DFT results

Crystal, Space group, Case, Method, Remark, Result, measured
Ag4CaBi2, C2/m, -, GGA-PBEsol, -, density of states within about 0.2 eV of the Fermi level 0.187 states/eV per atom, -
FeVO4 (iron(III) vanadate), Cmmm, -, rSCAN, "doubtful: the run may have ended in a false, metastable or unconverged electronic or spin state", density of states within about 0.2 eV of the Fermi level 0.422 states/eV per atom; spin polarisation near the Fermi level -19.98 %; largest spin moment on one atom 1.653 μB, "FeVO4 (P-1): ordered moment = 4.51 μB (for Fe, the largest of three sites, along the ellipse's major axis, at 2 K, by neutron diffraction)"
TaNi, Pm-3m, at the lattice parameters of TaCu, r²SCAN, -, density of states within about 0.2 eV of the Fermi level 0.953 states/eV per atom; spin polarisation near the Fermi level -23.57 %; largest spin moment on one atom 0.453 μB, -
RhPt5Ru4, P4/mmm, on the lattice of RhPt5Cu4, GGA-PBEsol, doubtful, density of states within about 0.2 eV of the Fermi level 1.267 states/eV per atom, -
PtOF3, C2/m, at the lattice parameters of NiOF3, rVV10, -, density of states within about 0.2 eV of the Fermi level 1.216 states/eV per atom, -
Hf3FeRh2, P4/mmm, -, MS-B86bl, -, density of states within about 0.2 eV of the Fermi level 0.708 states/eV per atom; spin polarisation near the Fermi level 21.06 %; largest spin moment on one atom 1.341 μB, -
CoFe2Si, Fm-3m, -, PBEsol+SOC, -, "density of states within about 0.2 eV of the Fermi level 1.173 states/eV per atom; largest spin moment on one atom 1.662 μB; largest orbital moment on one atom, in size 0.075 μB", -
Ti6C, P-31m, -, HSE, -, density of states within about 0.2 eV of the Fermi level 0.305 states/eV per atom; shear modulus (Hill average) 95.20 GPa; Young's modulus (Hill average) 233.9 GPa; elastic constant C11 272.6 GPa; elastic constant C12 82.81 GPa; elastic constant C13 70.33 GPa, -